Simulation summary

Q: What does HSE06 with spin-orbit coupling give for K2S (Fm-3m) (on the r2SCAN+rVV10 structure)?
A: The theoretical least direct gap is 3.55 eV.

Task: estimate the HSE06+D3 result for AuCl3 (P21/c).
Answer: theoretical least direct gap 2.59 eV

Task: estimate the r2SCAN+D3 result for gamma-tungsten(VI) oxide (remark: D3 may have made this false).
Answer: theoretical least direct gap 2.14 eV
As measured, it has a smallest direct gap of 3.5 eV (direct optical gap, photoelectrochemical).

Task: estimate the r2SCANh result for daubréelite (iron chromium sulfide).
Answer: theoretical least direct gap 1.59 eV

Q: What does hybrid DFT (HSE06) give for ceria (cerium dioxide) (No. 225) (with r2SCAN cell and atomic positions)?
A: The theoretical least direct gap is 3.67 eV.
In the lab, it shows a smallest direct gap of 3.27 eV (cubic fluorite, powder, UV-vis absorption).

Q: What does G₀W₀@r2SCAN, plus r2SCAN's shift by spin-orbit coupling give for Cd1 Cs2 Se8 Sn3 (No. 19) (structure from r2SCAN with the rVV10 vdW correction)?
A: The theoretical least direct gap is 2.39 eV.
In the lab, it shows a band gap of 2.16 eV (orthorhombic).

Q: What does G₀W₀@HSE06 give for chalcopyrite cadmium germanium arsenide (structure from r2SCAN with the rVV10 vdW correction)?
A: The theoretical least direct gap is 0.62 eV.
Measurements on it find a band gap of 0.57 eV.

Task: estimate the DFT (PBE) result for wurtzite zinc sulphide (No. 186).
Answer: theoretical least direct gap 2.06 eV
Experiment gives ZnS (P63mc) a band gap of 3.91 eV (2H, 2 K, gap at Gamma).

Task: estimate the DD-r2SCANH with spin-orbit coupling result for Cu3 K1 S2 (No. 12) (with r2SCAN cell and atomic positions).
Answer: theoretical least direct gap 1.77 eV
Experimentally, it has a band gap of 1.46 eV (powder, UV-vis absorption).

Q: What does r2SCAN0 give for inverse spinel cobalt gallate (No. 74)?
A: The theoretical least direct gap is 3.98 eV.

Task: estimate the B3LYP result for NaCl-type potassium bromide.
Answer: theoretical least direct gap 5.72 eV
In experiments on it, the band gap is 7.5 eV (rock-salt, approximate).

Task: estimate the r2SCAN0 result for Bi1 Er1 O9 W2 (No. 62) (remark: 4f levels left out).
Answer: theoretical least direct gap 5.43 eV